formula & space group & case & method & remark & result & lab value \\
\hline
CoTi & P-6m2 & - & PBEsol & doubtful & unit-cell parameter c 3.756 Å & - \\
Ni2In-type CoMnGe & - & (0001) biaxial strain, ε = +2.4% & PBE & - & net magnetization 1.07 μB/atom & unstrained CoMnGe (Ni2In type, P63/mmc): saturation moment per atom 0.92 μB \\
CdSn3O4 & P4mm & at the lattice parameters of Sn3MgO4 & rev-vdW-DF2 & - & computed bandgap energy 0.58 eV & - \\
Be2RbBO3F2 & R32 & -1% [0001] uniaxial strain & PBEsol & - & unit-cell edge length a 4.451 Å; unit-cell parameter c 19.67 Å; D_calc 2.957 g cm⁻³; nearest-neighbor distance averaged over all atoms 1.607 Å; shortest Rb–neighbor distance in the first coordination shell 2.828 Å; maximum distance from Rb to its first-shell neighbors 2.828 Å & unstrained Be2RbBO3F2 (R32): a = 4.434, c = 19.758 Å (single crystal, X-ray diffraction) \\
InAl4Sb5 & Cm & - & SevenNet-l3i5 (machine-learned potential) & - & bulk modulus B_0 43 GPa & - \\
PtIr3Cu6 & P-6m2 & external pressure of 2 GPa & PBEsol & - & unit-cell edge length a 2.643 Å; unit-cell parameter c 21.17 Å; D_calc 14.95 g cm⁻³; nearest-neighbor distance averaged over all atoms 2.558 Å; shortest Cu–neighbor distance in the first coordination shell 2.510 Å; maximum distance from Cu to its first-shell neighbors 2.643 Å & - \\
ordered Cd0.5Hg0.5ZrS3 & R32 & - & PBE0@PBE & - & computed bandgap energy 2.66 eV & - \\
CuAu-ordered GaAlN2 & P-4m2 & -0.5% biaxial strain in the (110) plane & PBE & - & wavenumber of the lowest-lying optical phonon at the Brillouin zone centre (negative if imaginary) 250.6 1/cm; relative permittivity ε_r (electronic contribution, averaged over directions) 5.210 & Al0.5Ga0.5N (alloy, P63mc): electronic permittivity 4.4 (film, in the basal plane, infrared ellipsometry) \\